Simulation summary

optB86b-vdW predicts that RbMg4Sb3 in P4/mmm (at 2 GPa) has a volume per atom of 28.7 A^3/atom.
r²SCAN+rVV10 predicts that rhombohedral Sr₂HgI₄ in R3̄m, rhombohedral has a volume per atom of 45.0 A^3/atom.
rSCAN gives SrCaAuP in F-43m a volume per atom of 24.6 A^3/atom.
PBEsol+D3(BJ) gives hexagonal Ba₂AgCuBi₂ in P6̄m2, hexagonal a volume per atom of 29.1 A^3/atom.
DFT-r2SCAN predicts that orthorhombic ordered In₀.₅Al₀.₅BP₂ in Pmm2, orthorhombic (P = 7.5 GPa) has a volume per atom of 15.8 A^3/atom.
PET-MAD-S 1.6 (machine-learned potential) predicts that Al3NP2 in P-4m2 (-1.5% uniaxial strain along [001]) has a volume per atom of 16.4 A^3/atom.
DFT-PBEsol predicts that monoclinic Li₃TaO₄ in C2/m, monoclinic ((001) plane strained biaxially by -1%) has a volume per atom of 9.1 A^3/atom. As measured, unstrained Li3TaO4 (C2/c) has a volume of 9.39 Å³/atom (diffraction).
DFT-PBEsol predicts that zinc-blende GaN in F4̄3m, cubic (P = 8 GPa) has a volume per atom of 10.9 A^3/atom. As measured, GaN (P63mc) at ambient pressure has a volume of 11.52 Å³/atom (diffraction).
PBEsol+D3(BJ) gives tetragonal SrLi₂SiTe₄ in I4̄2m, tetragonal ((001) plane strained biaxially by +1.6%) a volume per atom of 27.6 A^3/atom.
DFT-r2SCAN predicts that orthorhombic Sr₂CuZn in Amm2, orthorhombic has a volume per atom of 29.9 A^3/atom.
PET-OMat-S (machine-learned potential) gives tetragonal ordered Sr₀.₈Ca₀.₂Te in I4/mmm, tetragonal a volume per atom of 37.0 A^3/atom.
PBEsol+D3(BJ) predicts that monoclinic Ba₃Sr₃AsP₂Br₃ in Cm, monoclinic has a volume per atom of 32.0 A^3/atom.
DFT-PBEsol predicts that rhombohedral BaIrF₆ in R3̄m, rhombohedral ((112̄0) plane strained biaxially by -1.5%) has a volume per atom of 14.3 A^3/atom. As measured, unstrained BaIrF6 (R-3) has a volume of 14.38 Å³/atom (293 K, diffraction).
MS-B86bl predicts that D019 Fe3Ga in P63/mmc (-0.8% biaxial strain in the (10-10) plane) has a volume per atom of 11.9 A^3/atom. When unstrained Fe3Ga (Pm-3m) is measured, the volume is 12.45 Å³/atom (diffraction).
SevenNet-0 (machine-learned potential) gives orthorhombic CaO₃ in Aea2, orthorhombic ((001) plane strained biaxially by +1.5%) a volume per atom of 13.0 A^3/atom.
DFT (LDA) predicts that SnAs in P63/mmc has a volume per atom of 27.4 A^3/atom.
DFT-PBEsol gives LiCu2VS3Se in Cm a volume per atom of 21.2 A^3/atom.
DFT (LDA) gives trigonal In₂Se in P3̄m1, trigonal a volume per atom of 25.0 A^3/atom.
DFT-r2SCAN gives tetragonal Na₃TaSe₄ in I4̄2m, tetragonal a volume per atom of 32.1 A^3/atom.
rVV10 gives monoclinic Y₂HfN₂ in C2/m, monoclinic a volume per atom of 17.0 A^3/atom.
r²SCAN+rVV10 gives triclinic Cs₂Zn₃Zr₂S₈ in P1̄, triclinic a volume per atom of 26.7 A^3/atom.
N12 predicts that tetragonal IrRh in P4/mmm, tetragonal has a volume per atom of 13.9 A^3/atom.
PET-OMAD-S (machine-learned potential) gives GaAlTe3 in R32 a volume per atom of 26.9 A^3/atom.
DFT-r2SCAN gives Al2GaP3 in R3 a volume per atom of 20.5 A^3/atom.
DFT-r2SCAN gives BaCu2B2 in I4/mmm a volume per atom of 16.2 A^3/atom.
AM05 predicts that orthorhombic ordered Ba₀.₅Sr₀.₂₅Ca₀.₂₅ in Cmmm, orthorhombic has a volume per atom of 50.1 A^3/atom.
DFT-r2SCAN predicts that NiAs-type SnCu has a volume per atom of 18.6 A^3/atom. Experiment gives it a volume of 19.33 Å³/atom (diffraction).
DFT (LDA) gives In2NAs in P3m1 (+1.5% biaxial strain in the (10-10) plane) a volume per atom of 21.2 A^3/atom.
DFT-r2SCAN gives monoclinic InGaAl₂N₃As in Pm, monoclinic a volume per atom of 14.3 A^3/atom.
WC predicts that rhombohedral LiSc₂TaO₆ in R3, rhombohedral ((0001) plane strained biaxially by +2.25%) has a volume per atom of 11.7 A^3/atom.
SevenNet-0 (machine-learned potential) predicts that Zr4TiNbN6 in P3m1 has a volume per atom of 11.7 A^3/atom.
MS-B86bl predicts that tetragonal TaNi in P4/nmm, tetragonal has a volume per atom of 14.2 A^3/atom.